Computed values

* Rb3RhH6(110) slab (space group Fm-3m), 6.1 Å slab: PBEsol E_vac − E_CBM 1.3 eV
* HfMo2Ga2 (space group P4/mbm), (101) surface, 10.6 Å film: HSE06 electron work function 3.7 eV
* Ta2ZnBrCl5 (space group Cm): rev-vdW-DF2 (remark: doubtful: the average over energy may be far from the value at the Fermi level itself, and can even change the other way) mean density of states in a window of roughly ±0.4 eV centred on E_F 0.346 states/eV per atom
* La3BiS2 (space group P-3m1), (11-20) surface, 8.6 Å film: PBEsol electron work function 2.9 eV
* Ni2As(111) slab (space group Fm-3m), 15.6 Å slab: r²SCAN γ_surf 1.0 J m⁻²
* Mo5Sn (space group Cmmm): PBEsol calculated band gap 0.0 eV
* cubic GaSb, point defect Ag_Ga, 6.25% Ag-doped: PBEsol calculated HOMO-LUMO gap 0.000 eV
* BaPdP (space group P-6m2): rev-vdW-DF2 (remark: doubtful) mean density of states in a window of roughly ±0.4 eV centred on E_F 0.667 states/eV per atom
* LiLuNiGe (space group F-43m), point defect Na_Li, 1 of 8 replaced: HSE06 calculated HOMO-LUMO gap 0.719 eV
* V3Mo4 (space group I4/mmm): HSE06 calculated band gap 0.0 eV
* Si8Ge5Sn3 (space group P1), point defect V_Ge^{0} (site 2 of 5), pure-element reservoirs, 32-atom supercell: r²SCAN E_form 2.9 eV
* Zr5AgIn4 (space group P4/mmm), (101) surface, 9.2 Å film: r2SCAN+rVV10 mean density of states in a window of roughly ±0.2 eV centred on E_F 0.845 states/eV per atom
* CdZnS2 (space group Pmm2), point defect V_Cd^{0} (site 2 of 2), calculated in a cell of 24 atoms: TASK (remark: doubtful: the moment doesn't fit the electron count, so bands are partly filled on this k-mesh) calculated max. energy gap near E_F 2.828 eV, calculated HOMO-LUMO gap 0.000 eV
* ZrTiTaGe2 (space group Cmmm): AM05 (remark: doubtful: it includes the strain energy of another functional's geometry) formation energy from the elements -0.7 eV per atom
* Zr5P2S4 (space group R-3m), point defect V_S^{0} (6-fold site), pure-element reservoirs, 33-atom supercell: HSE06+D3(BJ) (remark: doubtful: it includes the strain energy of another functional's geometry) E_form 5.5 eV
* MoWTi4Al6 (space group Cm): r²SCAN formation energy from the elements -0.3 eV per atom
* LaAlSiO5 (space group C2/c): PBEsol+D3 formation energy from the elements -3.3 eV per atom
* WMoGe4, film, in (110) orientation,, ~9 Å thick, outermost Mo replaced by Ta: r²SCAN electron work function 4.2 eV
* BaMg3(110) slab (space group Fm-3m), 22.0 Å slab: TM electron work function 2.6 eV
* La3Zn2(110) slab (space group I4/mmm), 7.9 Å slab: HSE06 (remark: doubtful) mean density of states in a window of roughly ±0.2 eV centred on E_F 0.670 states/eV per atom
* YIn7P8 (space group P4/mmm), distant pair: LDA mean density of states in a window of roughly ±0.4 eV centred on E_F 0.492 states/eV per atom
* Pd6Cu6In2Sn (space group C2/m): r²SCAN volume 15 Å^3/atom
* GaBPAs (space group R3m), -1.2% biaxial strain in the (0001) plane, indexed on the ordered cell: PBEsol lattice parameter a 3.560 Å, lattice constant c 17.98 Å
* HfS2 (space group Fd-3m): PBEsol calculated band gap 0.4 eV [measured: HfS2 (C6): band gap = 1.96 eV (indirect)]
* Ba4GeBr4 (space group C2/m), (010) surface, 9.5 Å film: rev-vdW-DF2 ionization energy 2.7 eV
* NbMo4(010) slab (space group Fmmm), 6.7 Å slab: HSE06 calculated band gap 0.0 eV
* Na3Ca3AlP4 (space group P63mc), point defect Sb_P (4-fold site), 1 of 16 replaced: r2SCAN+rVV10 energy of substitution 0.5 eV
* Ta8Zn (space group I4/mmm), neutral O interstitial, 27-atom cell: r²SCAN mean density of states in a window of roughly ±0.4 eV centred on E_F 0.807 states/eV per atom
* ZnP2 (space group Pna21): PBEsol+D3(BJ) volume 19 Å^3/atom [measured: ZnP2 (P41212): volume = 19.99 Å³/atom (diffraction)]
* MgZn3Se3Te(11-20) slab (space group R3m), 10.3 Å slab: HSE06 ionization energy 6.0 eV
* Lu2PbCl2 (space group R-3m), 2D slab, 2-layer-thick film: rVV10 cleaving energy 0.3 J m⁻²
* Mg2MnGaN4 (space group Pmn21): r2SCAN+rVV10 largest single-site spin moment (m_max) 1.702 μB